PBEsol predicts that Ag2PbBr4 in C2/m (+0.75% biaxial strain in the (010) plane) has a volume of 31 Å³/atom. revTPSS predicts that AgAlSe₂ in P3m1, trigonal has a volume of 21 Å³/atom. Experimentally, AgAlSe2 (I-42d) has a volume of 23.83 Å³/atom (diffraction).